PdInSn (space group P4_2/mmc) by PBEsol → bulk modulus 90 GPa
Sn2PbZnSeTe3 (space group Amm2) by PBEsol → transverse acoustic velocity vT in polycrystalline form 1.651 km/s, ΘD (elastic) 176.8 K
HfSnS2Te2 (space group P3m1) by optB88-vdW → minimum optical phonon frequency ω_min at the Γ point (imaginary modes negative) 18.12 cm-1
MgPd2Ga (space group Fm-3m) by LDA → stiffness matrix element C44 78.13 GPa, isotropic Poisson ratio (VRH) 0.406
Hf3TiCN3 (space group P4/mmm), same cell size and shape as Hf3ZrCN3 by PBEsol → ρab (phonon-limited, 300 K) 17.70 μΩ·cm, phonon-limited resistivity along the c axis at room temperature 35.87 μΩ·cm, dimensionless electron–phonon coupling λel-ph 0.732, average distance an electron travels between collisions at room temperature 4.444 nm
K2SnCl2I4 (space group C2/m) by r2SCAN → density 3.774 g/cc, average nearest-neighbor distance 2.812 Å, a-axis length 13.13 Å, lattice parameter b 8.131 Å, c lattice constant 8.114 Å, lattice angle β of the conventional cell 128.0 °
face-centered cubic Ru by PBEsol → atomic volume 13.4 Å3/atom [lab value: Ru (P63/mmc): volume = 13.57 Å³/atom (diffraction)]
EuMn2Sb2 (space group P-3m1) by HSE12s (remark: not the ground state) → largest atomic spin magnetic moment 7.068 Bohr magnetons
InSbTeSSe (space group Pm) by rVV10 → atomic volume 31.7 Å3/atom
H6O2ICl (space group R3m) by LDA (remark: doubtful: it relaxed to a cell whose proportions differ from the given one's by over 8%) → minimum optical phonon frequency ω_min at the Γ point (imaginary modes negative) 72.56 cm-1
HfNiCu (space group I4mm) by PBEsol → bulk modulus 165 GPa
chalcopyrite CuGaS2 (space group I-42d), -1% uniaxial strain along [110] by HSE06 → calculated Eg (direct) 2.166 eV, elastic strain energy 0.606 meV/atom, longitudinal stress in uniaxial tension (+) or compression (−) -1.022 GPa [lab value: unstrained CuGaS2 (chalcopyrite, I-42d): band gap = 2.4 eV (direct)]
BaCoAsO6 (space group P312) by HSE06 → magnetic moment 0.22 μB/atom
FeNbO4 (space group Cmmm) by PBEsol+DMFT (remark: not the ground state) → largest screened d-shell local moment in the paramagnetic phase 4.674 Bohr magnetons, max. d-shell μ_inst 4.708 Bohr magnetons
AuNi2Zn (space group I-4m2) by r2SCAN → enthalpy of formation -0.06 eV per atom
Ca2SrO3 (space group P-3m1) by mBEEF → atomic volume 15.3 Å3/atom
LiAuH2 (space group R-3m), ε = +3% along [0001], all other strain components zero by r2SCAN → elastic strain energy 2.466 meV/atom, longitudinal stress in uniaxial tension (+) or compression (−) 2.773 GPa
PtS (space group P42/mmc), -1.5% biaxial strain in the (100) plane by PBEsol on HSE06 bands+SOC → isotropic average of the electron mobility at room temperature 396.9 cm²/(V s), average in-plane electron mobility at room temperature (strain plane) 432.8 cm²/(V s), electron mobility perpendicular to the strained plane at room temperature 325.0 cm²/(V s)
W8Hg (space group I4/mmm), uniaxial strain ε = +2.4% along [001] by PBEsol (remark: without LO-TO splitting) → highest optical phonon frequency at Γ 211 cm-1
α′-Ag3In (space group Pm-3m), +0.5% uniaxial strain along [111] by r2SCAN (remark: doubtful: the k-mesh, or the interpolation on it, may be too coarse) → minimum optical phonon frequency ω_min at the Γ point (imaginary modes negative) 88.83 cm-1
In3Sn2 (space group P-3m1) by LDA → atomic volume 27.6 Å3/atom
SrLaNaSSe2 (space group Cmcm) by PET-OMAD-S (machine-learned potential) → arithmetic mean of the Voigt and Reuss shear moduli 17.07 GPa, E_VRH 44.70 GPa, isotropic Poisson ratio (VRH) 0.309, aggregate compressional wave velocity VP 3.684 km/s, transverse acoustic velocity vT in polycrystalline form 1.935 km/s, ΘD (elastic) 215.6 K
Ga2BNP2 (space group Cm) by HSE06 → atomic volume 14.1 Å3/atom
TiSi4TaC6 (space group P3m1), +2.4% (10-10) biaxial strain by r2SCAN → c lattice constant 16.26 Å, density 4.821 g/cc, average nearest-neighbor distance 1.933 Å, smallest first-neighbour distance of carbon 1.896 Å, largest C–ligand distance in the first coordination shell 2.189 Å, εzz (z normal to the (10-10) plane) -1.123 %